[MACE-MPA-0 (machine-learned potential)] Mo2CrTaN4 (space group P-3m1): atomic volume = 9.9 Å³/atom
[PET-OMat-S (machine-learned potential)] tetragonal ScTiCoIn (space group #99): modulus of rigidity (Hill average) = 30.74 GPa, VRH-averaged elastic modulus E = 83.26 GPa, C11 = 135.6 GPa, C12 = 61.90 GPa, C13 = 84.37 GPa, C33 = 125.5 GPa
[LAK] rhombohedral CuAlS2 (space group #160): enthalpy of formation = -0.91 eV atom⁻¹
[PBE0] orthorhombic CdZnS2 (space group #33): theoretical VBM–CBM gap = 3.34 eV
[hybrid DFT (HSE06)] monoclinic Ge4SeTe3 (space group #8), ε_biax = -3.6% in the (001) plane: atomic volume = 26.3 Å³/atom
[DFT (r2SCAN)] rhombohedral Zr2IrRu3 (space group #166), +1.5% (0001) biaxial strain, out-of-plane dimension fixed: theoretical VBM–CBM gap = 0.00 eV
[DFT-PBEsol] hexagonal Cs6AgAuSe2 (space group #187): enthalpy of formation = -0.48 eV atom⁻¹
[DFT (r2SCAN)] CoCN2 (space group P63/mmc): atomic volume = 8.8 Å³/atom
[SCAN] cubic perovskite KMnCl3, under 1 GPa (remark: doubtful): me* = 2.85 m₀
[mBEEF] orthorhombic C2HgN2S2 (space group #64) (remark: doubtful: it includes the strain energy of another functional's geometry): enthalpy of formation = 0.63 eV atom⁻¹; vs lab value: C2HgN2S2 (thiocyanate, C2/m): formation enthalpy 48 kcal/mol (single crystal)
[DFT (r2SCAN)] tetragonal Ta4Mo3 (space group #139), under uniaxial strain of +2% in the [100] direction, other dimensions fixed: reflectance (589 nm) = 53.68 %, optical constant n at 589 nm = 3.450, extinction coefficient at 589 nm = 3.161, optical constant n at 193 nm = 1.106, extinction coefficient at 193 nm = 3.171
[rSCAN] tetragonal Ge2SSe (space group #123): enthalpy of formation = -0.13 eV atom⁻¹
[HSE06+D3] C6H10BrNPbS2 (space group P-1) (remark: doubtful): hole effective mass (harmonic mean over directions) = 2.433 m₀
[DFT (r2SCAN)] tetragonal Nb8Si (space group #139): DOS within ~0.2 eV of EF = 0.945 states/eV per atom
[PET-MAD-S 1.6 (machine-learned potential)] rhombohedral Ta7Cu6 (space group #166): enthalpy of formation = 0.01 eV atom⁻¹
[hybrid DFT (HSE06)] monoclinic Ba3IrO6 (space group #12), ε_biax = -2.4% in the (010) plane: mean in-plane stress σ∥ (positive = tensile) = -4.244 GPa
[hybrid DFT (HSE06)] rhombohedral Rb2Au6SnGe (space group #160): theoretical VBM–CBM gap = 0.24 eV
[DFT (r2SCAN)] trigonal CsZnCoH6 (space group #149): θD from the mean sound velocity = 304.7 K
[r2SCAN+rVV10] RuRh2Al3 (space group P-3m1): DOS within ~0.2 eV of EF = 0.184 states/eV per atom
[PBEsol+DMFT] tetragonal Ni7Ir (space group #123): maximum dynamically screened moment of a d shell in the paramagnetic state = 0.504 μB, largest instantaneous d-shell moment m_inst = 1.054 μB, quasiparticle mass enhancement 1/Z = 2.017
[DD-r2SCANH] cubic Sc2Ti2O7 (space group #227), under 8 GPa: theoretical VBM–CBM gap = 4.21 eV
[MGGAC] orthorhombic Cs4Ag2PAs (space group #38): hole effective mass (harmonic mean over directions) = 1.419 m₀
[optB88-vdW] BaB6 (space group Pm-3m): atomic volume = 11.2 Å³/atom; vs lab value: volume 11.11 Å³/atom (diffraction)
[hybrid DFT (HSE06)] trigonal Ga5Al3N7As (space group #156): DOS within ~0.4 eV of EF = 0.066 states/eV per atom
[PET-MAD-S 1.6 (machine-learned potential)] rhombohedral K5HF4 (space group #166): minimum optical phonon frequency ω_min at the Γ point (imaginary modes negative) = 59.72 cm⁻¹
[MACE-MPA-0 (machine-learned potential)] Sc2GaAlN4 (space group I-4): modulus of rigidity (Hill average) = 48.65 GPa, VRH-averaged elastic modulus E = 130.6 GPa, C11 = 172.8 GPa, C12 = 116.1 GPa, C13 = 121.7 GPa, C33 = 178.8 GPa
[DFT-PBEsol] YCo3 (space group R-3m), +1.6% uniaxial strain along [0001]: cell parameter a = 4.876 angstrom, unit-cell parameter c = 24.43 angstrom, calculated density = 7.895 g/cm³, mean NN distance = 2.522 angstrom, shortest bond length from Co to its first coordination sphere = 2.409 angstrom, first-shell Co bond distance (max.) = 2.526 angstrom; vs lab value: unstrained YCo3 (R-3m): a = 5.018, c = 24.384 Å (diffraction)
[DFT (r2SCAN)] VO2 (space group Fm-3m), on the lattice of WO2: C12 = 4.08 GPa, C44 = 34.08 GPa, largest single-site spin moment (m_max) = 1.270 μB, νH = 0.274, longitudinal sound velocity vl (polycrystalline) = 7.418 km s⁻¹, polycrystalline transverse sound velocity = 4.141 km s⁻¹
[MS-B86bl] cubic PtLi7 (space group #225), ε_biax = +2% in the (001) plane: strain energy = 1.005 meV/atom, mean in-plane stress σ∥ (positive = tensile) = 0.546 GPa
[DFT (r2SCAN)] tetragonal BaIrPb (space group #129): enthalpy of formation = -0.30 eV atom⁻¹
[hybrid DFT (HSE06)] cubic LiHfPtGa (space group #216): theoretical lowest direct band-gap energy E_dir = 2.596 eV, hole effective mass (harmonic mean over directions) = 0.539 m₀, median energy of optical excitations = 4.094 eV
[DFT (r2SCAN)] monoclinic Ag4Sn (space group #12) (remark: doubtful): DOS within ~0.2 eV of EF = 0.247 states/eV per atom